DFT results

PET-OMat-S (machine-learned potential) run on silver tin gallium fluoride (AgSnGaF6) (space group P312), pressurized to 5 GPa finished: volume = 14.7 Å³ per atom
rVV10 run on S3Se3VZr2 (space group P3m1) finished: density of states within about 0.2 eV of the Fermi level = 0.335 states/eV per atom, spin polarisation near the Fermi level = 80.44 %, largest spin moment on one atom = 1.226 μB
PET-OMAD-S (machine-learned potential) run on intermetallic TiRuPt (space group P63/mmc) (remark: without LO-TO splitting) finished: highest zone-center phonon frequency = 264 cm⁻¹
rVV10 run on GeS5TeZr2 (space group Cm) finished: shear modulus (Hill average) = 15.07 GPa, Young's modulus (Hill average) = 38.63 GPa, highest zone-centre vibration of the computed cell = 353.6 cm⁻¹, energy of mixing from Ge3S5Te and Zr3S5Te in the P31m structure = 21.05 meV/atom, Poisson's ratio (Hill average) = 0.281
DFT-PBEsol run on cesium rubidium cadmium phosphide (Cs2Rb2CdP2) (space group R-3m) finished: formation energy = -0.33 eV per atom
DFT (r2SCAN) run on intermetallic Zr3PtPd2Al3 (space group P-62m) finished: lattice constant a = 6.865 Å, lattice constant c = 3.912 Å, density = 7.931 g/cm³, mean distance to the nearest neighbour = 2.679 Å
hybrid DFT (HSE06) run on cesium rubidium beryllium phosphide (Cs2Rb2BeP2) (space group R-3m) finished: elastic constant C33 = 33.83 GPa, elastic constant C44 = 3.55 GPa, Poisson's ratio (Hill average) = 0.327, longitudinal speed of sound in a polycrystal = 2.746 km/s, transverse speed of sound in a polycrystal = 1.393 km/s, elastic Debye temperature = 137.3 K
DFT-PBEsol run on intermetallic Pd3Al (space group Pm-3m) finished: density of states within about 0.2 eV of the Fermi level = 0.804 states/eV per atom, mean Fermi velocity = 3.526 10⁵ m/s
DFT-PBEsol run on LaSF (space group R-3m) finished: lowest optical phonon at the zone centre (negative if imaginary) = 34.61 cm⁻¹, mean electronic relative permittivity = 4.839, long-wavelength refractive index (mean over directions) = 2.200, birefringence (extraordinary less ordinary index) = 0.038 [experimental value: LaSF (tetragonal, PbFCl type, P4/nmm): refractive index = 2.06 (least principal value, immersion)]
DFT-PBEsol run on SSe3SnZn2 (space group Cm) finished: hole mass (harmonic mean over directions) = 0.281 m_e, shear modulus (Hill average) = 21.80 GPa, Young's modulus (Hill average) = 54.55 GPa, highest zone-centre vibration of the computed cell = 317.6 cm⁻¹, energy of mixing from Zn2SnSe4 and Zn2SnS4 in the I-42m structure = 2.482 meV/atom, Poisson's ratio (Hill average) = 0.251
TPSS run on intermetallic BaPdAgIn (space group R3m) finished: calculated band gap = 0.00 eV
HISS run on Ag4CsKRb2S4 (space group C2/m), (100) in-plane biaxial strain of +2% (remark: without LO-TO splitting) finished: highest zone-center phonon frequency = 255 cm⁻¹
DFT-PBEsol run on cesium rubidium rhodium fluoride (CsRb2RhF6) (space group R-3) finished: elastic constant C44 = 8.07 GPa, highest zone-centre vibration of the computed cell = 512.4 cm⁻¹, energy of mixing from Cs3RhF6 and Rb3RhF6 in the R-3 structure = 14.30 meV/atom, Poisson's ratio (Hill average) = 0.377, longitudinal speed of sound in a polycrystal = 3.053 km/s, transverse speed of sound in a polycrystal = 1.357 km/s
PET-MAD-S 1.6 (machine-learned potential) run on intermetallic ZnTi5 (space group P-6m2) (remark: without LO-TO splitting) finished: highest zone-center phonon frequency = 237 cm⁻¹
DFT (r2SCAN) run on O8PbSiSn2 (space group C2/m) finished: hole mass (harmonic mean over directions) = 1.615 m_e
SevenNet-l3i5 (machine-learned potential) run on intermetallic MgScIrRh (space group F-43m) finished: bulk modulus = 138 GPa
DFT-PBEsol run on intermetallic Ba2Rh2Zn (space group R-3m) finished: elastic constant C11 = 96.96 GPa, elastic constant C12 = 35.10 GPa, elastic constant C13 = 3.91 GPa, elastic constant C33 = 26.52 GPa, elastic constant C44 = -2.08 GPa
hybrid DFT (HSE06) run on NbVPd2 (space group P4/mmm) finished: density of states within about 0.2 eV of the Fermi level = 0.582 states/eV per atom
SOGGA run on intermetallic LiTiPdGa (space group F-43m) finished: formation energy = -0.60 eV per atom
HSEsol run on CaCu2SiSe4 (space group I-42m), on the lattice of CaCu2SiS4 finished: calculated smallest direct gap = 2.323 eV
PET-OMat-S (machine-learned potential) run on PdNi2 (space group Fmmm) finished: highest zone-centre vibration of the computed cell = 270.3 cm⁻¹
TM run on NiAgIn (space group F-43m) finished: density of states within about 0.2 eV of the Fermi level = 0.531 states/eV per atom, mean Fermi velocity = 7.443 10⁵ m/s
DFT-PBEsol run on Se2Si (space group I-42d) finished: lowest optical phonon at the zone centre (negative if imaginary) = 65.04 cm⁻¹, mean lattice thermal conductivity at 300 K = 4.646 W/(m K), lattice thermal conductivity across the c axis at 300 K = 4.338 W/(m K), lattice thermal conductivity along the c axis at 300 K = 5.262 W/(m K), mean lattice thermal conductivity at 300 K with a single isotope of each element = 4.835 W/(m K)
r2SCAN+D3(BJ) run on 1T-HfS2 finished: volume = 22.2 Å³ per atom
HSE12 run on NiAs-type AuSn, uniaxial strain ε = +1% along [0001] (remark: without LO-TO splitting) finished: highest zone-center phonon frequency = 148 cm⁻¹
rev-vdW-DF2 run on GeO2Sn (space group P4/nmm) finished: volume = 17.0 Å³ per atom
rev-vdW-DF2 run on trigonal Se, (10-10) in-plane biaxial strain of -1% (remark: without LO-TO splitting) finished: highest zone-center phonon frequency = 200 cm⁻¹ [experimental value: unstrained Se (trigonal, P3121): highest zone-centre phonon = 233 cm⁻¹ (vibrational spectroscopy)]
r2SCAN-L run on Mg3HgO4 (space group Pmmm) finished: formation energy = -2.10 eV per atom
DFT-PBEsol run on Ti4TaCo5 (space group P4/mmm) finished: volume = 12.8 Å³ per atom
SevenNet-0 (machine-learned potential) run on barium niobium tin oxide (Ba3NbSn2O9) (space group P-3m1) finished: bulk modulus = 105 GPa
DFT (LDA) run on Na2LiTlI4 (space group Cmmm), -0.5% biaxial strain in the (010) plane (remark: without LO-TO splitting) finished: highest zone-center phonon frequency = 216 cm⁻¹
MS-B86bl run on Ba2ZrMnO6 (space group Fm-3m) (remark: not the ground state) finished: net magnetic moment = 0.30 μB per atom